| Formula | Space group | Case | Method | Remark | Result | measured |
|---|---|---|---|---|---|---|
| Ag2Zn2AlGaSe6 | P1 | - | PET-MAD-S 1.6 (machine-learned potential) | - | bulk modulus 55 GPa | - |
| α-Bi2SeO5 | - | uniaxial [001] strain of +0.8% | N12 | - | computed band gap 3.11 eV | - |
| CdZn3S2Te2 | Pm | - | PBEsol | - | computed smallest direct gap 0.381 eV | - |
| Cd3Zn2S5 | I-4m2 | - | r²SCAN | - | computed smallest direct gap 1.824 eV | - |
| BaBrI | P4/nmm | - | PBEsol | - | volume 36.7 Å³ per atom | - |
| N4 Nb1 Ti2 Zr1 | P4/mmm | - | r²SCAN | - | density of states within about 0.2 eV of the Fermi level 0.405 states/eV per atom | - |
| Br4 Cd1 I2 In1 Tl1 | C2 | - | r2SCAN+D3(BJ)-ATM | - | static permittivity 10.6 | - |
| TiW3S5Te3 | P3m1 | - | r2SCAN+D3(BJ) | - | lowest optical phonon at the zone centre (negative if imaginary) 16.10 cm⁻¹ | - |
| Ag1 Ga2 Zr1 | P4/mmm | biaxial ε_∥ = +1.5%, (001) plane | PBEsol | - | density of states within about 0.2 eV of the Fermi level 0.349 states/eV per atom; mean Fermi velocity 6.379 10⁵ m/s; energy relative to the unstrained cell 4.149 meV/atom; mean in-plane stress, positive in tension 2.418 GPa | - |
| silicon(IV) oxide | Ibam | uniaxial [100] strain of -1.2% | r²SCAN | - | static permittivity 4.4 | unstrained SiO2 (amorphous, silica glass): static permittivity 3.8 (298 K) |
| Al2 Cu1 Ni1 | P4/mmm | - | PET-OMat-S (machine-learned potential) | - | elastic constant C44 102.7 GPa; Poisson's ratio (Hill average) 0.321; longitudinal speed of sound in a polycrystal 6.052 km/s; transverse speed of sound in a polycrystal 3.106 km/s; elastic Debye temperature 446.0 K | - |
| S3 Se3 Sn2 Ti1 | P3m1 | - | r2SCAN0 | doubtful | computed smallest direct gap 1.997 eV | - |
| KRb3Sr4Bi3As | I4mm | - | r²SCAN | - | energy of formation -0.88 eV per atom | - |
| Cu1 P2 Si1 | I-42d | - | r²SCAN | - | energy of formation -0.18 eV per atom | - |
| ordered GaP0.5As0.5 | P3m1 | biaxial ε_∥ = -0.5%, (0001) plane | r2SCANh | - | computed smallest direct gap 1.867 eV | GaP0.5As0.5 (alloy, F-43m): smallest direct gap 2.04 eV (polycrystal, 1e+17 carriers per cm³, 300 K, electroreflectance) |
| As1 Na1 S2 | C2/c | - | PBEsol | doubtful | static permittivity 34.9 | - |
| Ag1 La1 Sb2 | P4/nmm | - | r²SCAN | - | density 7.567 g/cm³; mean distance to the nearest neighbour 3.040 Å; lattice constant a 4.403 Å; lattice constant c 11.10 Å; mean distance from the Ag site to its 4 nearest neighbours 2.880 Å | a = 4.391, c = 10.848 Å (tetragonal ZrCuSi2-type, powder XRD) |
| Br1 F2 Na1 | P63/mmc | - | PBE0-1/3+SOC | - | computed smallest direct gap 4.657 eV | - |
| Cs3 Cu1 F6 | P-1 | at a pressure of 6 GPa | SevenNet-l3i5 (machine-learned potential) | doubtful | volume 18.5 Å³ per atom | - |
| L12 MnNi3 | Pm-3m | ε_biax = +1.6% in the (001) plane, all other strains zero | r²SCAN | - | mean distance to the nearest neighbour 2.529 Å; shortest distance from Ni to its first shell of neighbours 2.529 Å; longest distance from Ni to its first shell of neighbours 2.549 Å | - |
| C1 Cu1 Nb2 S2 | P3m1 | at a pressure of 5 GPa | SevenNet-0 (machine-learned potential) | without LO-TO splitting | top optical phonon 449 cm⁻¹ | - |
| Au1 Cu2 Li1 | P4/mmm | - | LDA | - | energy of formation -0.19 eV per atom | - |
| CsNaOsO4 | I-4 | -1.5% biaxial strain in the (100) plane, other dimensions held | r²SCAN | - | static permittivity 4.3 | - |
| ordered ZrAl0.5In0.5 | Pmmm | - | HISS | - | volume 20.5 Å³ per atom | - |
| Mg2NiAu | Fm-3m | - | PBEsol | - | elastic constant C44 68.63 GPa; Poisson's ratio (Hill average) 0.366 | - |
| Cs2FeCdC6N6 | Fm-3m | at 8 GPa | HSE06 | - | computed band gap 6.06 eV | - |
| Al3 Ga2 In1 Sb6 | P3m1 | - | r²SCAN | - | mean electron mass 0.06 electron masses | - |
| Bi1 Mg1 O3 | R-3 | - | r²SCAN | - | lowest optical phonon at the zone centre (negative if imaginary) 96.51 cm⁻¹; mean electronic relative permittivity 6.026; long-wavelength refractive index (mean over directions) 2.455 | - |
| Co4HfNbSi4 | Cmmm | - | BLYP | - | volume 13.6 Å³ per atom | - |
| Al1 Cu2 In1 Pt2 Ti2 | P-4m2 | - | r²SCAN | - | density of states within about 0.2 eV of the Fermi level 0.405 states/eV per atom | - |
| Pb2 Se3 Zn1 | Cc | lattice fixed to that of Cd2ZnSe3 | r²SCAN | - | lowest optical phonon at the zone centre (negative if imaginary) 29.66 cm⁻¹ | - |
| La2 O3 Y1 | P-3m1 | ε_biax = +2.4% in the (0001) plane, all other strains zero | LDA | - | density of states within about 0.2 eV of the Fermi level 0.446 states/eV per atom; energy relative to the unstrained cell 16.62 meV/atom; mean in-plane stress, positive in tension 7.349 GPa | - |